Q: What does GGA-PBEsol give for LaLuAg2Cu2Zn6 in Imm2 (+0.8% biaxial strain in the (010) plane)?
A: The average DOS within approximately ±0.4 eV of the Fermi level is 0.473 states/eV per atom, the E_strain is 1.114 meV per atom and the mean in-plane normal stress in the tension-positive convention is 1.248 GPa.

Task: estimate the GGA-PBEsol result for magnesium mercury oxide (Mg6HgO7) in I4/mmm.
Answer: average DOS within approximately ±0.4 eV of the Fermi level 0.029 states/eV per atom, G_VRH 75.64 GPa, Hill Young's modulus E_H 192.9 GPa, elastic stiffness c11 296.4 GPa, elastic stiffness c12 84.64 GPa and elastic stiffness c13 90.25 GPa

Task: estimate the DFT-LDA result for IrCuAl2 in Cmme.
Answer: average DOS within approximately ±0.4 eV of the Fermi level 0.086 states/eV per atom

Task: estimate the r2SCAN+rVV10 result for the Co-Au-Sn compound CoAuSn4 in P4/mmm.
Answer: average DOS within approximately ±0.4 eV of the Fermi level 0.465 states/eV per atom

Q: What does r2SCAN meta-GGA give for V2MoCr in Cmmm?
A: The average DOS within approximately ±0.4 eV of the Fermi level is 0.896 states/eV per atom.

Q: What does vdW-DF3-opt2 give for TiTe2Se in P21/m?
A: The average DOS within approximately ±0.4 eV of the Fermi level is 0.307 states/eV per atom.

Q: What does DFT-LDA give for the Ti-Ru-Rh-Al compound TiRuRhAl in Imm2?
A: The average DOS within approximately ±0.4 eV of the Fermi level is 0.165 states/eV per atom.

Q: What does DFT-LDA give for the Mn-Ga compound MnGa4 in Im-3m?
A: The average DOS within approximately ±0.4 eV of the Fermi level is 0.367 states/eV per atom and the maximum atom-resolved spin moment is 1.354 μB.
In experiments on MnGa4 (Im-3m), the ordered moment is 0.8 μB (for Mn, at 1.5 K, by neutron powder diffraction, on a polycrystal).

Task: estimate the r2SCAN meta-GGA result for the Ag-Au-Zn compound AgAu5Zn4 in C2/m.
Answer: average DOS within approximately ±0.4 eV of the Fermi level 0.245 states/eV per atom and maximum phonon frequency at Γ (simulation cell) 177.4 1/cm

Task: estimate the WC result for Sc3Ag2Ir in P-3m1.
Answer: average DOS within approximately ±0.4 eV of the Fermi level 0.720 states/eV per atom

Q: What does r2SCAN meta-GGA give for Mg2Zn4Sb3As in Cm?
A: The average DOS within approximately ±0.4 eV of the Fermi level is 0.117 states/eV per atom.

Task: estimate the GGA-PBEsol result for PbGe5SiC in Pmm2.
Answer: average DOS within approximately ±0.4 eV of the Fermi level 0.134 states/eV per atom, G_VRH 41.86 GPa, Hill Young's modulus E_H 104.9 GPa, maximum phonon frequency at Γ (simulation cell) 585.7 1/cm, formation energy referenced to the Pmm2 phases of PbGe5Si2 and PbGe5C2 36.92 meV per atom and polycrystalline Poisson's ratio ν (Hill average) 0.253

Task: estimate the GGA-PBEsol result for the Ta-W compound Ta5W in P-1.
Answer: average DOS within approximately ±0.4 eV of the Fermi level 1.111 states/eV per atom and maximum phonon frequency at Γ (simulation cell) 175.4 1/cm

Task: estimate the r2SCAN+D3(BJ) result for 1T-NbTe2.
Answer: average DOS within approximately ±0.4 eV of the Fermi level 0.577 states/eV per atom

Task: estimate the HSE06 hybrid DFT result for spinel MgO4Ti2.
Answer: average DOS within approximately ±0.4 eV of the Fermi level 0.339 states/eV per atom

Q: What does GGA-PBEsol give for the Sr-Mg-Cu compound Sr2MgCu in Cmmm?
A: The average DOS within approximately ±0.4 eV of the Fermi level is 0.814 states/eV per atom and the maximum phonon frequency at Γ (simulation cell) is 168.4 1/cm.